{"compound": "Cd2Zn3S5", "space_group": "Cm", "method": "HSE06@PBE", "calculated largest energy gap near the Fermi level [eV]": 2.330, "calculated highest occupied to lowest unoccupied eigenvalue gap [eV]": 2.330}
{"compound": "orthorhombic ZrO2", "space_group": "Ccce, no. 68", "system": "ε_biaxial = +2%, strain plane (110)", "method": "DFT (r2SCAN)", "calculated largest energy gap near the Fermi level [eV]": 4.575, "calculated highest occupied to lowest unoccupied eigenvalue gap [eV]": 4.575, "experimental value": "unstrained ZrO2 (P21/c): band gap 5.5 eV"}
{"compound": "orthorhombic In6P5As", "space_group": "C222, no. 21", "method": "HSEsol", "calculated largest energy gap near the Fermi level [eV]": 1.208, "calculated highest occupied to lowest unoccupied eigenvalue gap [eV]": 1.208}
{"compound": "trigonal ordered In0.5Ga0.5As", "space_group": "P3m1, no. 156", "system": "neutral Ga-on-In antisite defect, supercell size: 36 atoms", "method": "hybrid DFT (HSE06)", "calculated largest energy gap near the Fermi level [eV]": 0.556, "calculated highest occupied to lowest unoccupied eigenvalue gap [eV]": 0.556, "experimental value": "In0.5Ga0.5As (alloy, F-43m): band gap 0.72 eV (polycrystal, 300 K, direct, n = 5e16 to 2.5e18 cm-3, photoconductivity)"}
{"compound": "GaS", "system": "2D form", "method": "r2SCAN+rVV10", "calculated largest energy gap near the Fermi level [eV]": 2.784, "calculated highest occupied to lowest unoccupied eigenvalue gap [eV]": 2.784}
{"compound": "rhombohedral AlInZn3O6", "space_group": "R3m, no. 160", "system": "substitutional Tl impurity at the Zn site (site 1 of 3), on 1 of 12 sublattice sites", "method": "DFT-PBE", "calculated largest energy gap near the Fermi level [eV]": 0.821, "calculated highest occupied to lowest unoccupied eigenvalue gap [eV]": 0.000}
{"compound": "rhombohedral ordered Ga0.5Al1.5O3", "space_group": "R3, no. 146", "system": "substitutional Ge impurity at the Ga site, on 1 of 4 sublattice sites", "method": "DFT (r2SCAN)", "calculated largest energy gap near the Fermi level [eV]": 3.636, "calculated highest occupied to lowest unoccupied eigenvalue gap [eV]": 0.546, "experimental value": "Ga0.5Al1.5O3 (alloy, R-3c): band gap 7.88 eV (film, XPS energy-loss onset)"}
{"compound": "monoclinic SnGe2SiO8", "space_group": "P2, no. 3", "system": "neutral vacant O site (site 4 of 4), supercell size: 24 atoms", "method": "DFT-PBEsol", "calculated largest energy gap near the Fermi level [eV]": 1.771, "calculated highest occupied to lowest unoccupied eigenvalue gap [eV]": 1.771}